Q: What does HSEsol give for a sheet of GeBiSbTe4 (R3m, #160) (2 layers thick)?
A: The calculated direct gap E_g,dir is 0.746 eV.
Measurements on bulk GeBiSbTe4 (trigonal, R-3m) find a band gap of 0.2 eV.

Task: estimate the DFT (LDA) result for the (11-20) surface of PbCdSeTe (R3m) (8.7 Å film).
Answer: calculated direct gap E_g,dir 1.745 eV

Q: What does DFT-PBE give for the (11-20) surface of CsNaF2 (R-3m, #166) (3.8 Å thick)?
A: The calculated direct gap E_g,dir is 4.676 eV.

Q: What does HSE06@PBE give for the (10-10) surface of 2H-AlN (13.5 Å thick)?
A: The calculated direct gap E_g,dir is 4.118 eV.
In the lab, bulk AlN (2H, P63mc) shows a band gap of 6.05 eV (direct).

Task: estimate the PBE0@PBE result for the (11-20) surface of wurtzite CdTe (P63mc) (13.8 Å film).
Answer: calculated direct gap E_g,dir 2.668 eV
Experiment gives CdTe (wurtzite, P63mc) a band gap of 1.53 eV (nanostructure, micro-photoluminescence).

Task: estimate the HSE06@PBE result for the (110) surface of zincblende InP (8.4 Å thick).
Answer: calculated direct gap E_g,dir 1.805 eV
Measurements on bulk InP (F-43m) find a band gap of 1.35 eV (300 K).

Q: What does DFT-HSE06 give for the (110) surface of B1 ScN (16.0 Å thick)?
A: The calculated direct gap E_g,dir is 1.458 eV.
As measured, bulk ScN (rock-salt, Fm-3m) has a smallest direct gap of 2.1 eV.

Task: estimate the DFT (LDA) result for InAlN2 (I-42d).
Answer: calculated direct gap E_g,dir 1.411 eV
Experimentally, Al0.5In0.5N (alloy, wurtzite, P63mc) has an optical gap of 2.56 eV (film, sputtered on sapphire, degenerate n-type 10^20-10^21 cm-3, Burstein-Moss shifted).

Task: estimate the DFT (LDA) result for In3GaTe2Se2 (Cm, #8) (remark: doubtful: the gap is so narrow that the bands may be crossed or inverted).
Answer: calculated direct gap E_g,dir 0.135 eV

Q: What does HSE06@PBE give for the (001) surface of rocksalt MgS (Fm-3m, #225) (12.9 Å thick)?
A: The calculated direct gap E_g,dir is 4.268 eV.

Task: estimate the DFT-PBE result for the (001) surface of low cristobalite (SiO2) (8.9 Å thick).
Answer: calculated direct gap E_g,dir 3.673 eV
In the lab, bulk SiO2 (P42/mnm) shows an optical gap of 8.75 eV (single crystal, 290 K, optical absorption threshold).

Task: estimate the DFT-PBEsol result for Ag3PS4 (Pmn21, #31).
Answer: calculated direct gap E_g,dir 1.028 eV
When it is measured, the optical gap is 2.43 eV (at room temperature, by diffuse reflectance).

Q: What does HSE06@PBE give for BiSbI6 (R3, #146)?
A: The calculated direct gap E_g,dir is 2.737 eV.

Q: What does DFT-HSE06 give for the (001) surface of alpha-MgH2 (P42/mnm) (13.5 Å film)?
A: The calculated direct gap E_g,dir is 4.912 eV.

Q: What does DFT-PBEsol give for TiGeO4 (Pmn21, #31)?
A: The calculated direct gap E_g,dir is 1.611 eV.

Q: What does HSE06@PBE give for CaMoO4 (I41/a, #88)?
A: The calculated direct gap E_g,dir is 5.245 eV.
In the lab, it shows a band gap of 4.76 eV (single crystal, optical absorption edge).